First-principles data

hexagonal MoAu2 intermetallic (P6/mmm, #191)
functional: r2SCAN
highest magnetic moment on any atom: 1.79 μ_B
magnetization: 0.00 T
abs((N_↑ − N_↓)/(N_↑ + N_↓)) at EF: 0.0 %
ferromagnetic stabilization energy relative to the lowest competing magnetic order: -99.5 meV per magnetic atom

orthorhombic vanadium boride V2B3 (Cmcm, #63), compare: mixture
functional: PBEsol
volume calculated with the PBEsol functional: 8.13 A^3/atom
PBEsol formation energy: -0.858 eV atom⁻¹
observed: volume 8.41 Å³/atom (diffraction), formation enthalpy -345.18 kJ/mol (298 K)

orthorhombic strontium tin oxide Sr2SnO4 (Cmce, #64)
functional: r2SCAN
cell volume per atom: 14.9 A^3/atom

orthorhombic rubidium copper tantalum sulfide Rb2CuTaS4 (Fddd, #70)
functional: HSE06
calculated bandgap: 3.02 eV

CdSnTeO6 (P312)
functional: DD-r2SCANH with spin-orbit coupling
calculated bandgap: 4.45 eV

tetragonal PaON (P4/nmm, #129)
functional: r2SCAN+rVV10
cell volume per atom: 13.1 A^3/atom

hexagonal Y(OH)3
functional: r2SCAN
net magnetic moment μ: 0.00 μ_B/atom

monoclinic CaSnP2Se6 (P2_1, #4)
functional: r2SCAN, of the electrons alone, at long wavelengths
refr. index: 2.789
n_max − n_min: 0.175

orthorhombic LiZn2 intermetallic (Cmmm, #65)
functional: PBEsol, quasi-harmonic to first order
PBEsol coefficient of linear thermal expansion (CLTE) at 300 K, averaged over the three axes: 28.4 ×10⁻⁶ K⁻¹
GGA-PBEsol mean Grüneisen coefficient at 300 K: 1.71

TlNbSBr4 (C2)
functional: r2SCAN
theoretical density: 4.88 g/cm3
formation energy with respect to competing phases: 23 meV/atom
E_coh per atom: 3.42 eV atom⁻¹

tetragonal rubidium cobalt phosphide RbCo2P2 (I4/mmm, #139)
functional: r2SCAN+rVV10
net magnetic moment μ: 0.00 μ_B/atom

monoclinic indium aluminum sulfide InAlS3 (Cc, #9)
functional: HSE06+D3
calculated bandgap: 2.97 eV

trigonal potassium tantalum vanadium oxide K3Ta3V2O14 (P31m, #157)
functional: an optimally tuned hybrid with spin-orbit coupling
calculated bandgap: 4.52 eV

triclinic PbCuAsO4 (P-1, #2)
functional: r2SCAN
formation enthalpy: -1.23 eV atom⁻¹

Rh2CoGa (P4/mmm)
functional: r2SCAN
formation enthalpy: -0.39 eV atom⁻¹

NaSbS2 (R-3m)
functional: PBEsol
net magnetic moment μ: 0.00 μ_B/atom